Task: estimate the SevenNet-0 (machine-learned potential) result for CuPtAsI (P3m1).
Answer: volume 21 Å³ per atom

Task: estimate the rev-vdW-DF2 result for ordered ZrSe0.25Te1.75 (P3m1).
Answer: volume 30 Å³ per atom

Q: What does WC give for NaCu3O2 (R-3m)?
A: The volume is 14 Å³ per atom.

Task: estimate the r²SCAN+rVV10 result for PtCo7Ge7Si (Cm).
Answer: volume 13 Å³ per atom

Q: What does LDA give for ScGaTe2H2 (Pmm2)?
A: The volume is 17 Å³ per atom.

Task: estimate the PBEsol result for MgZnO2 (P-4m2).
Answer: volume 12 Å³ per atom

Q: What does optB88-vdW give for cubic perovskite SrZrO3?
A: The volume is 15 Å³ per atom.
Experimentally, SrZrO3 (Pnma) has a volume of 13.79 Å³/atom (diffraction).

Task: estimate the rigid-ion Morse (force field) result for Ba2ZrTiO6 (P4/mmm) (-1.5% uniaxial strain along [110]).
Answer: volume 14 Å³ per atom

Task: estimate the PBEsol result for rocksalt CdS (Fm-3m).
Answer: volume 20 Å³ per atom
As measured, CdS (F-43m) has a volume of 24.81 Å³/atom (diffraction).

Q: What does PBE give for cubic AlN (F-43m)?
A: The volume is 11 Å³ per atom.
When AlN (P63mc) is measured, the volume is 10.43 Å³/atom (diffraction).

Q: What does PBE+U give for Ba3FeVO7 (I4mm)?
A: The volume is 15 Å³ per atom.

Task: estimate the PBE result for GeSb2Te4 (I-4m2) (at 3 GPa).
Answer: volume 31 Å³ per atom

Task: estimate the PBEsol result for ordered Hf0.25Ti0.75Si2 (Amm2) ((100) plane strained biaxially by -2%).
Answer: volume 14 Å³ per atom

Q: What does PBE give for Ir2Cu3Al3 (P-6m2)?
A: The volume is 15 Å³ per atom.

Q: What does PBEsol give for ordered AlP0.5As0.5 (R-3m)?
A: The volume is 17 Å³ per atom.

Q: What does PBE+D3 give for CaCdPb (P-62m)?
A: The volume is 28 Å³ per atom.

Q: What does PBEsol give for wurtzite CdSe (P63mc)?
A: The volume is 28 Å³ per atom.
In the lab, it shows a volume of 28.05 Å³/atom (diffraction).

Q: What does PET-MAD-S 1.6 (machine-learned potential) give for delta′-Ti2N?
A: The volume is 13 Å³ per atom.
Measurements on Ti2N (I41/amd) find a volume of 12.58 Å³/atom (diffraction).

Task: estimate the SCAN result for WP (P-6m2).
Answer: volume 14 Å³ per atom
In experiments on WP (Pnma), the volume is 14.39 Å³/atom (diffraction).

Q: What does PET-OMat-S (machine-learned potential) give for AgBiO2 (C2/m)?
A: The volume is 19 Å³ per atom.

Task: estimate the PET-OMat-S (machine-learned potential) result for FeNiB (Ima2) ((001) plane strained biaxially by +2.4%).
Answer: volume 9 Å³ per atom

Task: estimate the SevenNet-l3i5 (machine-learned potential) result for Co6TiSiGe5 (P6mm) (+1.5% uniaxial strain along [0001]).
Answer: volume 13 Å³ per atom

Task: estimate the PET-MAD-S 1.6 (machine-learned potential) result for Cd3SeTe2 (P3m1).
Answer: volume 33 Å³ per atom

Task: estimate the rigid-ion Morse (force field) result for GeSi2O6 (C222) (+2% biaxial strain in the (010) plane).
Answer: volume 15 Å³ per atom

Task: estimate the PBE result for IrPtGeSi (Pm) ((010) plane strained biaxially by +1%).
Answer: volume 16 Å³ per atom

Q: What does PBE give for Pr2Mn2In (Cmce)?
A: The volume is 25 Å³ per atom.

Q: What does r²SCAN+rVV10 give for TaGe2Sb (R3m) ((0001) plane strained biaxially by +3%)?
A: The volume is 21 Å³ per atom.

Task: estimate the PBE result for ZrSnO4 (Pc).
Answer: volume 12 Å³ per atom

Q: What does PBE give for W (Im-3m)?
A: The volume is 16 Å³ per atom.
Experimentally, W (Im-3m) has a volume of 15.85 Å³/atom (diffraction).

Q: What does PBEsol give for anti-Ruddlesden-Popper Ca4Sb2O (I4/mmm) (+1.6% biaxial strain in the (001) plane)?
A: The volume is 25 Å³ per atom.
Experimentally, unstrained Ca4Sb2O (I4/mmm) has a volume of 25.53 Å³/atom (diffraction).

Task: estimate the r²SCAN+D4 result for ordered In0.5Ga0.5S0.5Se0.5 (P-6m2) ((0001) plane strained biaxially by -1.5%).
Answer: volume 25 Å³ per atom

Task: estimate the PBE+D3(BJ) result for LiAgO (F-43m).
Answer: volume 13 Å³ per atom